DFT results

Crystal	Symmetry	System	Theory	Remark	Result	experiment
TiSiO$_4$	F$\bar{4}$3m	-0.75% biaxial strain in the (001) plane	PBE	-	D$_{calc}$ 1.857 g/cm^3; average nearest-neighbor distance 1.660 Å; distance from titanium to the closest atom in its first coordination shell 1.808 Å; d$_{max}$ from Ti to its first coordination shell 1.808 Å; strain perpendicular to the (001) plane 1.114 %	-
BiIn$_3$SeTe$_5$	Cm	-	PBE+D3(BJ)	-	D$_{calc}$ 7.039 g/cm^3; average nearest-neighbor distance 2.921 Å; cell parameter a 17.90 Å; unit-cell edge length b 4.328 Å; lattice parameter c 7.756 Å; ∠(a, c) of the conventional cell 93.88 °	-
Ba$_2$TaIrO$_6$	P4/mmm	-	r2SCAN	-	D$_{calc}$ 9.111 g/cm^3; average nearest-neighbor distance 2.162 Å; cell parameter a 4.109 Å; lattice parameter c 8.031 Å; mean bond length between the Ir site and its 6 nearest neighbours 2.059 Å	-
B2 TiOs	-	-	PBEsol	-	D$_{calc}$ 13.79 g/cm^3; average nearest-neighbor distance 2.651 Å; cell parameter a 3.061 Å; mean bond length between the Ti site and its 8 nearest neighbours 2.651 Å	a = 3.081 Å (B2)
GaAlSbBi	Pmm2	-	PBE	-	D$_{calc}$ 5.589 g/cm^3; average nearest-neighbor distance 2.729 Å; cell parameter a 4.478 Å; unit-cell edge length b 4.482 Å; lattice parameter c 6.327 Å; mean bond length between the Sb site and its 4 nearest neighbours 2.716 Å	-
bismoclite (BiOCl)	-	-	PBE	-	D$_{calc}$ 7.053 g/cm^3; average nearest-neighbor distance 2.590 Å; cell parameter a 3.912 Å; lattice parameter c 8.012 Å; mean bond length between the Bi site and its 4 nearest neighbours 2.338 Å	density = 7.72 g/cm³ (288 K), a = 3.883, c = 7.347 Å (tetragonal)
MnOsPtGa	F$\bar{4}$3m	-	PBE	not the ground state	D$_{calc}$ 14.78 g/cm^3; average nearest-neighbor distance 2.650 Å; cell parameter a 6.119 Å; mean bond length between the Os site and its 8 nearest neighbours 2.650 Å	-
hexagonal Cu<sub>9</sub>PrMg<sub>2</sub>	P6<sub>3</sub>/mmc	-	LDA	-	D$_{calc}$ 7.673 g/cm^3; average nearest-neighbor distance 2.518 Å; cell parameter a 4.913 Å; lattice parameter c 15.77 Å; mean bond length between the Pr site and its 20 nearest neighbours 3.098 Å	a = 5.04, c = 16.26 Å (hexagonal, ordered CeNi3-derived, 300 K, powder x-ray diffraction)
RuPdSi$_4$	R$\bar{3}$m	-	PBEsol	-	D$_{calc}$ 5.799 g/cm^3; average nearest-neighbor distance 2.432 Å; cell parameter a 4.008 Å; lattice parameter c 19.75 Å; mean bond length between the Pd site and its 8 nearest neighbours 2.486 Å	-
Li$_2$Ga$_5$	P4/mbm	-	r2SCAN	-	D$_{calc}$ 5.263 g/cm^3; average nearest-neighbor distance 2.694 Å; cell parameter a 9.017 Å; lattice parameter c 2.813 Å; mean bond length between the Ga site and its 10 nearest neighbours 2.777 Å	-
SrAsNO$_2$	P4/mmm	-	PBEsol	-	D$_{calc}$ 6.040 g/cm^3; average nearest-neighbor distance 2.071 Å; cell parameter a 3.921 Å; lattice parameter c 3.729 Å; mean bond length between the As site and its 6 nearest neighbours 1.929 Å	-
TaW	Pm$\bar{3}$m	-	PBE	-	D$_{calc}$ 17.79 g/cm^3; average nearest-neighbor distance 2.807 Å	-